ordered Mg0.25Zn0.75S (P-43m); HSE06; theoretical bandgap: 3.57 eV; vs lab value: Mg0.25Zn0.75S (alloy, P63mc): band gap = 3.95 eV (film, 300 K, optical transmission)
C2Hf5 (Cm); r2SCAN; heat of formation: -0.64 eV atom⁻¹
SrAg2S2 (I41/amd), light: 405, lifetime: 1, gap: HSE06, bands: semilocal; AMSET (on r2SCAN's bands); μe in the photovoltaic cell: 33.5 cm²/(V s); hole mobility μp in the solar cell: 7.4 cm²/(V s)
Cu12VAs3S16 (R3c); r2SCAN; theoretical bandgap: 0.72 eV
S4W (P-1); r2SCAN+rVV10; V/N: 20.3 Å³ per atom
Gd2O5V (P2_1/c); r2SCAN+U (remark: the magnetic order is undecided); magnetization M: 0.75 μB/atom
CuCrF8 (P-1); r2SCAN+U+rVV10; highest magnetic moment on any atom: 1.16 μB; net magnetization: 0.09 T; energy change from FM to the most stable non-FM ordering: -61 meV per magnetic atom
Cu3KMg2O12Ru2 (Pn-3); r2SCAN+U; V/N: 10.3 Å³ per atom
InGaSe (R-3m); r2SCAN+rVV10; magnetization M: 0.00 μB/atom
Hf2TaC2N (P-3m1); r2SCAN; calculated density: 13.61 g/cm^3; energy above the lowest-energy combination of other phases: 14 meV/atom; cohesive energy of the solid: 8.06 eV atom⁻¹; N(EF): 0.26 per eV per atom
CoMn3Sb5 (Cmc2_1); r2SCAN+rVV10; calculated density: 7.38 g/cm^3; energy above the lowest-energy combination of other phases: 84 meV/atom; cohesive energy of the solid: 3.39 eV atom⁻¹; N(EF): 0.40 per eV per atom
BiTa2V (Pm); r2SCAN+rVV10; calculated density: 12.09 g/cm^3; energy above the lowest-energy combination of other phases: 72 meV/atom; cohesive energy of the solid: 6.02 eV atom⁻¹; N(EF): 0.87 per eV per atom
Be7S4Se10Zn7 (Fdd2); r2SCAN; heat of formation: -0.94 eV atom⁻¹
Ti3C (P-3m1); r2SCAN; heat of formation: -0.52 eV atom⁻¹
SiY8 (P-3m1); r2SCAN; calculated density: 4.27 g/cm^3; energy above the lowest-energy combination of other phases: 145 meV/atom; cohesive energy of the solid: 4.27 eV atom⁻¹; N(EF): 0.85 per eV per atom
NaTcPO5 (P321); HSE06; magnetization M: 0.00 μB/atom
C2Cr2MgV (P6_3/mmc); r2SCAN; heat of formation: -0.17 eV atom⁻¹
Cs2MnS2 (010) surface (Ibam); r2SCAN; ionization potential: 2.62 eV
Cu3O4 (P21/c); r2SCAN+U+rVV10; V/N: 10.8 Å³ per atom
Au5Mn (P-3m1); r2SCAN; calculated density: 16.61 g/cm^3; energy above the lowest-energy combination of other phases: 96 meV/atom; cohesive energy of the solid: 3.46 eV atom⁻¹; N(EF): 0.33 per eV per atom
Ta4Ge (Pnnm); r2SCAN; heat of formation: -0.16 eV atom⁻¹
Cu5S4Y (P-1); r2SCAN+rVV10; heat of formation: -0.76 eV atom⁻¹
CaAs2 (C2/m); r2SCAN; V/N: 25.2 Å³ per atom
IrO4Sn (Pmmm); r2SCAN+rVV10; calculated density: 9.22 g/cm^3; cohesive energy of the solid: 5.18 eV atom⁻¹; N(EF): 0.251 per eV per atom